Computed values

TaHf<sub>2</sub>Ge<sub>6</sub> in C222 by DFT-HSE06 -> density of states within about 0.2 eV of the Fermi level 0.234 states/eV per atom
BaAu2SnS4 in I222 by evGW0@r2SCAN -> calculated band gap 2.22 eV
CaHfO3 in Imma, neutral Hf vacancy, 30-atom cell, from the pure elements by optB86b-vdW (remark: doubtful: it includes the strain energy of another functional's geometry) -> defect formation energy 17.65 eV
GaMnCu<sub>2</sub>Se<sub>4</sub> in I-42m, substitutional zinc impurity at the gallium site, 1 out of 4 by MACE-MPA-0 (machine-learned potential) -> substitution energy 0.43 eV
Mg2CdSe2Te in Cm, Tl substituting for Cd, 1 in 6 by DFT-HSE06 -> calculated widest gap near the Fermi level 1.430 eV, calculated gap between filled and empty levels 0.000 eV
UAsS in I4/mmm by DFT-r2SCAN -> net moment 0.89 μB per atom [observed: UAsS (P4/nmm): saturation moment per atom = 0.39 μB (4.2 K, spontaneous moment from easy-axis magnetisation)]
langasite Ba<sub>3</sub>Fe<sub>3</sub>Si<sub>2</sub>TaO<sub>14</sub>, neutral iron-site vacancy, 46-site supercell by N12 (remark: not the ground state) -> net spin moment of the cell 22 μB, largest spin moment on one atom 3.819 μB
tetragonal IrV, substitutional ruthenium impurity at the vanadium site, 1 out of 16 by optB88-vdW (remark: doubtful: it includes the strain energy of another functional's geometry) -> substitution energy 0.49 eV
Tl<sub>4</sub>HgS<sub>2</sub> in P-1, (100) face, thickness t = 15.5 Å by DFT-r2SCAN -> mean distance to the nearest neighbour 2.899 Å, distance between the film's outermost nuclei 14.75 Å, shortest distance between two atoms 2.721 Å
MgS in Pmmn, substitutional bismuth impurity at the magnesium site (site 2 of 2), 1 out of 24 by DFT-r2SCAN (remark: doubtful: the result may have an error that comes from the set-up or the analysis) -> largest spin moment on one atom 0.315 μB
Co<sub>7</sub>Zr<sub>4</sub>Ge<sub>6</sub> in Im-3m, substitutional nickel impurity at the germanium site, 1 out of 12 by DFT-r2SCAN -> lattice constant a 7.809 Å, mean distance from the doped site to its 5 nearest neighbours 2.483 Å, change in volume per atom -0.649 %
AlGa<sub>2</sub>CuSr in I-4m2, (100) face, thickness t = 6.3 Å by DFT-PBEsol -> surface energy 1.07 J/m²